First-principles data

Calculations on HfTaNb2C4 in C2/m, monoclinic ((001) biaxial strain, ε = -1%) with PBEsol yield a theoretical bandgap energy of 0.00 eV.
With PET-OMat-S+D3(BJ) (machine-learned potential), we obtain for monoclinic InGaO3 in C2/m (-1.5% biaxial strain in the (001) plane) a volume of 12.4 A^3/atom. Experimentally, unstrained InGaO3 (P63/mmc) has a volume of 11.42 Å³/atom (diffraction).
Calculations on alpha-Cs3Sb2Cl9 in P321, trigonal (at 4 GPa) with SevenNet-0 (machine-learned potential) yield a volume of 28.7 A^3/atom. Experiment gives Cs3Sb2Cl9 (P321) at ambient pressure a volume of 33.68 Å³/atom (diffraction).
Calculations on CsCl-type MgAu with PBEsol yield a density of states within about 0.2 eV of the Fermi energy of 0.272 states/eV per atom and a mean Fermi speed of 13.03 10⁵ m/s.
Calculations on Ni3CoAl6 in P3m1, trigonal with LDA yield a density of states within about 0.2 eV of the Fermi energy of 0.375 states/eV per atom.
With PBE+D3(BJ), we obtain for CdInAlO4 in Imma, orthorhombic (remark: doubtful: it includes the strain energy of another functional's geometry) a formation enthalpy of -1.94 eV atom⁻¹.
With PBE, we obtain for TaNbN2 in Pmm2, orthorhombic a density of states within about 0.2 eV of the Fermi energy of 0.059 states/eV per atom.
Calculations on Cu3SbSe4 in R3m, rhombohedral with PBE yield a volume of 23.5 A^3/atom. In experiments on Cu3SbSe4 (I-42m), the volume is 22.59 Å³/atom (diffraction).
Calculations on TiTa3Co8 in P3m1 with MS2 (remark: doubtful: it includes the strain energy of another functional's geometry) yield a formation enthalpy of -0.21 eV atom⁻¹.
With PBEsol, we obtain for PdNiAg2 in Pmmm (-0.8% biaxial strain in the (010) plane) a volume of 14.6 A^3/atom.
Calculations on NaMnAsO4 in Pnma, orthorhombic with r²SCAN yield a maximum spin magnetic moment on a single atom of 4.570 μB.
With PBE, we obtain for EuSrSe2 in P4/mmm, tetragonal a formation enthalpy of -2.05 eV atom⁻¹.
With GW (G0W0 from PBEsol), we obtain for GeSi3 in R3m, rhombohedral a theoretical Eg (direct) of 1.633 eV.
With PBEsol, we obtain for Co2NiCu in I4/mmm, tetragonal a total magnetic moment per atom of 0.95 μ_B/atom.
With HSE06@PBE, we obtain for CdS in P63/mmc, hexagonal a theoretical bandgap energy of 1.39 eV. As measured, CdS (hexagonal (wurtzite), P63mc) has a band gap of 2.44 eV (powder, UV-Vis diffuse reflectance).
With PBE, we obtain for NbWHf2O8 in Cm, monoclinic (constrained to the NbWTi2O8 lattice) a density of states within about 0.4 eV of the Fermi energy of 0.175 states/eV per atom.
Calculations on InN with HSE06 yield a theoretical bandgap energy of 0.54 eV. As measured, it has a band gap of 0.7 eV (photoluminescence).
Calculations on Mg7Sn in P-6m2, hexagonal with PBEsol yield a formation enthalpy of -0.06 eV atom⁻¹.
With RPBE, we obtain for GaVC2 in P3m1, trigonal (+4.5% [0001] uniaxial strain) (remark: doubtful) a density of states within about 0.2 eV of the Fermi energy of 0.256 states/eV per atom.
With PET-OMat-S (machine-learned potential), we obtain for HfWZn6 in P4/mmm, tetragonal a formation enthalpy of -0.04 eV atom⁻¹.
With PBEsol, we obtain for PbPdO2 in Imma, orthorhombic a formation enthalpy of -0.84 eV atom⁻¹.
Calculations on Ga3Al2As4P in R3m, rhombohedral with PBE (remark: doubtful) yield a static k value of 13.9.
With PET-OMAD-S (machine-learned potential), we obtain for HfTiN2 in P4/mmm, tetragonal (biaxially strained by +2% in the (001) plane, cell otherwise fixed) a strain energy per atom of 17.43 meV atom⁻¹ and a mean in-plane stress σ∥ (positive = tensile) of 12.35 GPa.
With MACE-MPA-0+D3(BJ) (machine-learned potential), we obtain for Zn2GaAl3O8 in Cm, monoclinic a formation enthalpy of -2.50 eV atom⁻¹.
Calculations on CaCdO2 in P4/mmm, tetragonal with LDA (remark: without LO-TO splitting) yield a highest phonon wavenumber at q = 0 (without LO–TO splitting) of 416 cm-1.
Calculations on NbGe2 in I4/mmm with SevenNet-l3i5 (machine-learned potential) yield a formation enthalpy of -0.17 eV atom⁻¹. Experiment gives NbGe2 (hexagonal, P6222) a formation enthalpy of -87.1 kJ/mol (298 K, derived from disproportionation temperature and thermodynamic data).
Calculations on GeSi3O8 in C2/m (+1% biaxial strain in the (100) plane, other dimensions held) with PBEsol yield a CBM effective mass of 0.41 m_e.
With MACE-MPA-0 (machine-learned potential), we obtain for CuInOS in Pmm2, orthorhombic a formation enthalpy of -0.72 eV atom⁻¹.
Calculations on Tl2Ba2CuO6 in Cmce (-1.6% biaxial strain in the (001) plane) with PET-MAD-S 1.6 (machine-learned potential) yield a strain energy per atom of 4.130 meV atom⁻¹ and a mean in-plane stress σ∥ (positive = tensile) of -2.676 GPa.
Calculations on AuCu in P4/mmm (on the lattice of NiCu) with r²SCAN yield a theoretical bandgap energy of 0.00 eV.
Calculations on VAl3O6 in R3 (+2% biaxial strain in the (0001) plane, other dimensions held) with PBE yield an avg. NN distance rNN of 1.915 Å, a d_min(O–first shell) of 1.885 Å and a distance from O to its farthest first-shell neighbor of 2.097 Å.
Calculations on GeSiO4 in F-43m, cubic with PBEsol (remark: doubtful) yield a volume of 18.9 A^3/atom.